{"compound": "LaRh2", "space_group": "P6/mmm", "method": "r2SCAN", "remark": "the magnetic order is undecided", "total magnetic moment per atom [μB per atom]": 0.0}
{"compound": "CuSnSbS4", "space_group": "P4122", "method": "r2SCAN+rVV10", "total magnetic moment per atom [μB per atom]": 0.0}
{"compound": "Zn4HfN4", "space_group": "I213", "method": "r2SCAN", "total magnetic moment per atom [μB per atom]": 0.0}
{"compound": "In2Si", "space_group": "C2/m", "method": "r2SCAN", "total magnetic moment per atom [μB per atom]": 0.0}
{"compound": "Ti3AuSb5", "space_group": "P-421m", "method": "r2SCAN+rVV10", "total magnetic moment per atom [μB per atom]": 0.0}
{"compound": "Na2AlIO6", "space_group": "Fm-3m", "method": "r2SCAN+rVV10", "total magnetic moment per atom [μB per atom]": 0.0}
{"compound": "(BF3)(PF3)", "space_group": "P21/m", "method": "r2SCAN+rVV10", "total magnetic moment per atom [μB per atom]": 0.0}
{"compound": "Ti4ZnN2", "space_group": "Cmcm", "method": "r2SCAN", "total magnetic moment per atom [μB per atom]": 0.0}
{"compound": "Sr5P2O2", "space_group": "Pnma", "method": "r2SCAN", "total magnetic moment per atom [μB per atom]": 0.0}
{"compound": "SrW2O7", "space_group": "P1", "method": "r2SCAN", "total magnetic moment per atom [μB per atom]": 0.0}
{"compound": "MnFeAl2", "space_group": "I4/mmm", "method": "r2SCAN", "total magnetic moment per atom [μB per atom]": 0.0, "experimental value": "MnFeAl2 (alloy, Pm-3m): saturation moment per atom 0.4725 μB (5 K, vibrating sample magnetometry)"}
{"compound": "KNiO2", "space_group": "C2/m", "method": "r2SCAN", "remark": "the magnetic order is undecided", "total magnetic moment per atom [μB per atom]": 0.0}
{"compound": "Sr3WTe5", "space_group": "P2/m", "method": "r2SCAN", "total magnetic moment per atom [μB per atom]": 0.0}
{"compound": "Mo6AgC", "space_group": "R-3", "method": "r2SCAN", "total magnetic moment per atom [μB per atom]": 0.0}
{"compound": "Li2BiIO5", "space_group": "P-1", "method": "r2SCAN", "total magnetic moment per atom [μB per atom]": 0.0}
{"compound": "Ti3PtP2", "space_group": "Cmcm", "method": "r2SCAN+rVV10", "total magnetic moment per atom [μB per atom]": 0.0}